Simulation summary

Crystal & Space group & Case & measured & Method & Remark & Result \\
\hline
lead(II) pyrophosphate & C2/m & - & - & r²SCAN & - & mean distance from the Pb site to its 6 nearest neighbours 2.544 Å \\
K3SbO4 & P-43n & -3% biaxial strain in the (001) plane & - & HSE & - & calculated smallest direct gap 4.550 eV; energy relative to the unstrained cell 9.734 meV/atom; mean in-plane stress, positive in tension -2.468 GPa \\
F$_{6}$FeGaRb & P312 & - & - & PBEsol+DMFT & - & calculated band gap 4.46 eV \\
Nb$_{2}$S$_{3}$Se$_{3}$V & P3m1 & using the TaNb$_{2}$S$_{3}$Se$_{3}$ cell parameters & - & rev-vdW-DF2 & - & density of states within about 0.2 eV of the Fermi level 0.631 states/eV per atom; spin polarisation near the Fermi level 9.07 %; largest spin moment on one atom 0.942 μB \\
Ag$_{4}$CuIn$_{3}$ & P3m1 & -0.8% isotropic strain within the (11-20) plane & - & r²SCAN & - & density of states within about 0.2 eV of the Fermi level 0.271 states/eV per atom; energy relative to the unstrained cell 0.871 meV/atom; mean in-plane stress, positive in tension -1.108 GPa \\
TiW2S8 & P-3m1 & on the lattice of HfW2S8 & - & PBEsol+DMFT & - & largest lasting moment of a d shell in the paramagnet 0.047 μB; largest instantaneous moment of a d shell 1.489 μB \\
Ge$_{2}$Te$_{5}$ & C2/m & - & - & SCAN & - & formation energy 0.02 eV per atom \\
Co3PdNi4 & C2/m & - & - & GGA-PBEsol & - & magnetic moment 0.99 μB per atom \\
Ga$_{6}$In$_{2}$Y & P6/mmm & - & - & TM & doubtful: it includes the strain energy of another functional's geometry & formation energy -0.17 eV per atom \\
Ga$_{2}$STe$_{2}$ & Imm2 & +0.75% isotropic strain within the (100) plane & - & PET-OMAD-S+D3(BJ) (machine-learned potential) & - & volume 26.2 Å³ per atom \\
AlCd$_{2}$NS$_{2}$ & Cmc2$_{1}$ & using the Zn$_{2}$AlNS$_{2}$ cell parameters & - & evGW0@PBEsol & - & calculated band gap 3.15 eV \\
Cl$_{6}$IrKMg & P312 & - & - & HSE & - & reflectance at 589 nm 8.823 %; refractive index at 589 nm 1.845; extinction coefficient at 589 nm 0.000; refractive index at 193 nm 2.413; extinction coefficient at 193 nm 0.988 \\
B2 CoGa & Pm-3m & at 20 GPa & CoGa (Pm-3m) at ambient pressure: volume = 11.98 Å³/atom (diffraction) & r²SCAN & - & volume 10.6 Å³ per atom \\
Al$_{2}$Ge$_{2}$Te$_{7}$ & C2/m & - & - & PET-OMat-S (machine-learned potential) & - & volume 32.3 Å³ per atom \\
AgAuPt$_{6}$Zn$_{4}$ & I4/mmm & - & - & PET-OMat-S (machine-learned potential) & - & elastic constant C44 67.82 GPa; Poisson's ratio (Hill average) 0.364; longitudinal speed of sound in a polycrystal 3.880 km/s; transverse speed of sound in a polycrystal 1.796 km/s; elastic Debye temperature 242.8 K \\
Nb3Ir & Pm-3n & +1.2% biaxial strain in the (111) plane & unstrained Nb3Ir (Pm-3n): volume = 16.89 Å³/atom (diffraction) & GGA-PBEsol & - & volume 16.8 Å³ per atom \\
O$_{6}$ThTiZr & Cm & [100] axis strained by +1.6%, remaining dimensions unchanged & - & GGA-PBEsol & doubtful & electron effective mass 3.58 electron masses \\
CdCu$_{2}$SiTe$_{4}$ & Ama2 & +4.5% shear deformation between [100] and [010] & - & GGA-PBEsol & - & energy relative to the unstrained cell 2.570 meV/atom; shear stress 0.666 GPa \\
AsF$_{5}$Fr$_{2}$O & I4mm & uniaxial strain ε = -2.4% along [110] & - & r²SCAN & doubtful & hole mass (harmonic mean over directions) 2.729 m_e \\
O$_{6}$Pd$_{2}$Ti & P-31m & - & - & GGA-PBEsol & - & bulk modulus 223 GPa \\
Ba$_{3}$O$_{9}$Rh$_{2}$Sr & P-3m1 & - & - & PBEsol+DMFT & - & largest lasting moment of a d shell in the paramagnet 1.171 μB; largest instantaneous moment of a d shell 1.791 μB \\
Hf2Ru3N5 & I4/mmm & - & - & r²SCAN & - & calculated band gap 0.00 eV \\
Ni$_{5}$Zn & Cmmm & uniaxial strain ε = -1.5% along [100] & - & r²SCAN & - & calculated band gap 0.00 eV \\
V11Ir & Immm & - & - & DFT-LDA & - & density of states within about 0.4 eV of the Fermi level 1.253 states/eV per atom \\